Computed values

Within hybrid DFT (HSE06), O<sub>8</sub>SnTi<sub>3</sub> [No. 3] is found to have a theoretical band gap of 4.04 eV.
N substituting for S in a sheet of NiSeS (12.5% N) was studied in OFR2 (remark: doubtful), where its work function equals 5.00 eV.
Within DFT (PBEsol), Ta2NbW2Mo4 [C2/m] is found to have a density of states within about 0.4 eV of the Fermi level of 0.480 states/eV per atom.
an AuMg<sub>2</sub>Sn(110) slab [No. 123] (film thickness 11.5 Å) was studied in HSE03+SOC, where its work function equals 4.03 eV.
InN<sub>4</sub>Zr<sub>5</sub> [No. 12] was studied in DFT (r2SCAN), where its density of states within about 0.4 eV of the Fermi level equals 0.504 states/eV per atom.
Within r2SCAN+SOC, Al substituting for In (site 1 of 2) in Ag2In [P-62m] (1 in 9) (remark: doubtful: it includes the strain energy of another functional's geometry) is found to have a substitution energy of -0.04 eV.
Within DD-PBE0, α-divanadium pentoxide [No. 59] is found to have a theoretical widest gap near the Fermi level of 3.247 eV and a theoretical gap between filled and empty levels of 3.247 eV. In experiments on it, the band gap is 2.23 eV.
A neutral iridium vacancy (next to 4 Al and 7 Cu) in Al<sub>3</sub>Cu<sub>3</sub>Ir<sub>2</sub> [No. 156] (supercell size: 32 atoms, reference: pure elements) was studied in vdW-DF (remark: doubtful: it includes the strain energy of another functional's geometry), where its formation energy equals 0.78 eV.
S<sub>6</sub>SnTaV [No. 8] was studied in r2SCAN+D3(BJ), where its magnetic moment equals 0.22 μB/atom.
A neutral tellurium vacancy in CdMg<sub>2</sub>O<sub>6</sub>Te [No. 146] (simulation box of 40 atoms) was studied in hybrid DFT (HSE06) (remark: doubtful), where its theoretical widest gap near the Fermi level equals 2.231 eV.
A substitutional cobalt impurity at the carbon site in C<sub>2</sub>N<sub>4</sub>Si [No. 224] (sublattice concentration 1/16) was studied in N12, where its net spin moment of the cell equals 1 μB and its largest spin moment on one atom equals 0.887 μB.
Within DFT (r2SCAN), a substitutional titanium impurity at the niobium site in FeNb<sub>6</sub>Sn [No. 200] (sublattice concentration 1/24) is found to have a density of states within about 0.4 eV of the Fermi level of 0.924 states/eV per atom, a spin polarisation near the Fermi level of 17.39 %, a net spin moment of the cell of 4.716 μB and a largest spin moment on one atom of 2.666 μB.
Within hybrid DFT (HSE06), a substitutional magnesium impurity at the indium site in Ag<sub>2</sub>InY<sub>5</sub> [No. 140] (sublattice concentration 1/4) is found to have a density of states within about 0.4 eV of the Fermi level of 0.928 states/eV per atom.
Within hybrid DFT (HSE06), a substitutional arsenic impurity at the antimony site in CuSbYb [No. 36] (sublattice concentration 1/8) (remark: doubtful: it includes the strain energy of another functional's geometry) is found to have a substitution energy of -0.63 eV.
Within HLE16, AgAs<sub>2</sub>CuO<sub>4</sub> [No. 1] is found to have an electron effective mass of 1.42 m_e.
an As<sub>3</sub>GaIn<sub>3</sub>P(010) slab [No. 8] (film thickness 4.2 Å) was studied in HSEsol, where its theoretical band gap equals 2.26 eV.
A neutral arsenic vacancy in As<sub>2</sub>CoZr<sub>6</sub> [No. 157] (simulation box of 27 atoms) was studied in DFT (PBEsol), where its density of states within about 0.4 eV of the Fermi level equals 0.970 states/eV per atom.
A substitutional bromine impurity at the tellurium site in TeY<sub>5</sub> [No. 123] (sublattice concentration 1/4) was studied in DFT (PBEsol), where its substitution energy equals 0.55 eV.
A substitutional bromine impurity at the sulfur site (next to 1 Cr, 2 Ga and 1 Mg) in CrGaMgS<sub>4</sub> [No. 74] (sublattice concentration 1/16) was studied in PET-OMat-S (machine-learned potential), where its substitution energy equals 0.08 eV.
Fe substituting for V in a sheet of TiV2Se6 (1 in 6) was studied in DFT (r2SCAN) (remark: doubtful), where its work function equals 5.23 eV.
a FeN<sub>6</sub>Ti<sub>5</sub>(010) slab [No. 12] (film thickness 4.5 Å) was studied in DFT (PBEsol) (remark: not the ground state), where its surface energy equals 3.14 J/m2.
Within PBEsol+D3(BJ), an Al<sub>2</sub>GaInP<sub>2</sub>Sb<sub>2</sub>(010) slab [No. 8] (film thickness 6.2 Å) is found to have an ionization potential of 4.94 eV.
P substituting for As in H2CuFe2As2O10 [P-1] (1 in 4) was studied in hybrid DFT (HSE06) (remark: not the ground state; doubtful), where its theoretical widest gap near the Fermi level equals 3.509 eV, its theoretical gap between filled and empty levels equals 3.509 eV, its net spin moment of the cell equals 18 μB and its largest spin moment on one atom equals 4.266 μB.
PSZr [No. 129] was studied in mBEEF, where its density of states within about 0.2 eV of the Fermi level equals 0.296 states/eV per atom.
a Co<sub>3</sub>Cu<sub>3</sub>Ta<sub>2</sub>(010) slab [No. 8] (film thickness 9.0 Å) was studied in HISS, where its density of states within about 0.2 eV of the Fermi level equals 0.420 states/eV per atom.
Within hybrid DFT (HSE06), a neutral P vacancy (next to 2 Al and 2 Ga) in InGa2Al2P5 [I-4m2] (30-atom cell) is found to have a theoretical widest gap near the Fermi level of 1.034 eV and a theoretical gap between filled and empty levels of 0.000 eV.
a CoRuY<sub>2</sub>(110) slab [No. 225] (film thickness 14.1 Å) was studied in DFT (PBEsol), where its surface energy equals 1.66 J/m2.
Fe<sub>3</sub>LaO<sub>9</sub>Sr<sub>2</sub> [No. 164] was studied in DFT (PBEsol), where its density of states within about 0.4 eV of the Fermi level equals 0.329 states/eV per atom, its spin polarisation near the Fermi level equals -49.70 % and its largest spin moment on one atom equals 2.615 μB. When Fe3LaO9Sr2 (P-3c1) is measured, the ordered moment is 3.28 μB (for Fe, 5 K, neutron powder diffraction).
Ga substituting for Hg in Ag2HgSiS4 [I-42m] (1 in 4) was studied in HSEsol, where its theoretical widest gap near the Fermi level equals 0.659 eV and its theoretical gap between filled and empty levels equals 0.000 eV.
Within hybrid DFT (HSE06), the point defect I_Br^{0} (5-fold site) in Cs2ThBr5I [I4mm] (supercell size: 36 atoms, reference: pure elements) is found to have a formation energy of 0.57 eV.
A substitutional sodium impurity at the hafnium site in tetragonal strontium hafnium oxide (25% Na doping) was studied in DFT (PBEsol) (remark: doubtful: this method may have relaxed the cell to another structure than the given one), where its net spin moment of the cell equals 0.245 μB and its largest spin moment on one atom equals 0.036 μB.
Within HISS, an AlNaSe<sub>2</sub>(100) slab [No. 140] (film thickness 7.5 Å) (remark: doubtful: it includes the strain energy of another functional's geometry) is found to have a surface energy of 0.15 J/m2.